hexagonal diamond Si (P63/mmc), -1.5% biaxial strain in the (10-10) plane by PBEsol → polycrystalline shear modulus in the Voigt-Reuss-Hill approximation 58.48 GPa, VRH Young's modulus 147.4 GPa, strain-induced change in total energy 6.168 meV per atom, mean biaxial stress (tension positive) -3.339 GPa, ν_VRH 0.260, vL (polycrystal) 8.695 km s⁻¹; vs experiment: unstrained Si (Fd-3m): shear modulus 64.1 GPa, Young's modulus 165 GPa (single crystal, whisker), longitudinal speed of sound 8429 m/s; unstrained Si (amorphous): Poisson's ratio 0.22 (298 K)
In3GaP4 (P-43m) by PBEsol → polycrystalline shear modulus in the Voigt-Reuss-Hill approximation 36.21 GPa, VRH Young's modulus 92.75 GPa, highest Γ-point phonon frequency of the simulation cell 327.1 cm⁻¹, enthalpy of mixing ΔH_mix from the F-43m end members InP and GaP 16.01 meV per atom, ν_VRH 0.281, calculated Vickers hardness (empirical relation) 5.467 GPa
BN (P-6m2), at 3 GPa by rev-vdW-DF2 → polycrystalline shear modulus in the Voigt-Reuss-Hill approximation 107.1 GPa, VRH Young's modulus 264.0 GPa, elastic stiffness coefficient c11 949.8 GPa, elastic stiffness coefficient c12 223.6 GPa, elastic stiffness coefficient c13 2.56 GPa; vs experiment: BN (cubic, F-43m) at ambient pressure: shear modulus 405 GPa (polycrystal, 298 K, binderless sintered, grain size 2-12 um); BN (hexagonal, P63/mmc) at ambient pressure: Young's modulus 33.9 GPa (ceramic, 296 K, hot-pressed, anisotropic, perpendicular direction)
Heusler ScCu2Ga (Fm-3m) by PET-OMAD-S (machine-learned potential) → polycrystalline shear modulus in the Voigt-Reuss-Hill approximation 35.25 GPa, VRH Young's modulus 95.43 GPa, elastic stiffness coefficient c11 131.6 GPa, elastic stiffness coefficient c12 97.06 GPa, elastic stiffness coefficient c44 56.62 GPa, ν_VRH 0.353
PtS (P42/mmc), at 10 GPa by PET-OMAD-S (machine-learned potential) → polycrystalline shear modulus in the Voigt-Reuss-Hill approximation 25.88 GPa, VRH Young's modulus 74.20 GPa, elastic stiffness coefficient c11 224.4 GPa, elastic stiffness coefficient c12 113.0 GPa, elastic stiffness coefficient c13 195.5 GPa, elastic stiffness coefficient c33 405.8 GPa
delafossite CuScO2 (R-3m) by PET-OMAD-S (machine-learned potential) → polycrystalline shear modulus in the Voigt-Reuss-Hill approximation 31.96 GPa, VRH Young's modulus 89.24 GPa, elastic stiffness coefficient c11 202.5 GPa, elastic stiffness coefficient c12 77.65 GPa, elastic stiffness coefficient c13 102.8 GPa, elastic stiffness coefficient c33 378.9 GPa
Cd2ZnS3 (P3m1) by PET-OMAD-S (machine-learned potential) → polycrystalline shear modulus in the Voigt-Reuss-Hill approximation 20.67 GPa, VRH Young's modulus 55.96 GPa, elastic stiffness coefficient c11 93.64 GPa, elastic stiffness coefficient c12 47.19 GPa, elastic stiffness coefficient c13 44.84 GPa, elastic stiffness coefficient c33 113.8 GPa
GaSb, +0.75% uniaxial strain along [111] by PBEsol → polycrystalline shear modulus in the Voigt-Reuss-Hill approximation 30.82 GPa, VRH Young's modulus 76.98 GPa, strain-induced change in total energy 0.390 meV per atom, applied uniaxial stress (σ > 0 for tension) 0.663 GPa, ν_VRH 0.249, vL (polycrystal) 4.071 km s⁻¹; vs experiment: unstrained GaSb (F-43m): shear modulus 34.2 GPa (isotropic average of measured elastic constants), Poisson's ratio 0.248 (isotropic average of measured elastic constants), longitudinal speed of sound 4.26 km/s (298 K); unstrained GaSb (cubic, F-43m): Young's modulus 76 GPa (298 K)
BaAl4 (Fmmm) by PET-OMAD-S (machine-learned potential) → polycrystalline shear modulus in the Voigt-Reuss-Hill approximation 26.20 GPa, VRH Young's modulus 66.74 GPa, highest Γ-point phonon frequency of the simulation cell 329.4 cm⁻¹, ν_VRH 0.274, vL (polycrystal) 4.866 km s⁻¹, S-wave velocity of the polycrystalline material 2.716 km s⁻¹
CdZn2S2Te (P3m1) by Stillinger-Weber (force field) → polycrystalline shear modulus in the Voigt-Reuss-Hill approximation 37.96 GPa, VRH Young's modulus 98.82 GPa, elastic stiffness coefficient c11 153.0 GPa, elastic stiffness coefficient c12 65.47 GPa, elastic stiffness coefficient c13 48.36 GPa, elastic stiffness coefficient c33 124.1 GPa
layered LiRhO2 by PBEsol → polycrystalline shear modulus in the Voigt-Reuss-Hill approximation 50.90 GPa, VRH Young's modulus 135.1 GPa, elastic stiffness coefficient c11 258.8 GPa, elastic stiffness coefficient c12 121.6 GPa, elastic stiffness coefficient c13 75.62 GPa
cubic Na2S by PET-OMAD-S (machine-learned potential) → polycrystalline shear modulus in the Voigt-Reuss-Hill approximation 15.95 GPa, VRH Young's modulus 40.27 GPa, elastic stiffness coefficient c11 50.78 GPa, elastic stiffness coefficient c12 16.93 GPa, elastic stiffness coefficient c44 15.34 GPa, highest Γ-point phonon frequency of the simulation cell 237.0 cm⁻¹; vs experiment: C11 81.4 GPa (antifluorite), C12 33.4 GPa (antifluorite), C44 21.3 GPa (antifluorite)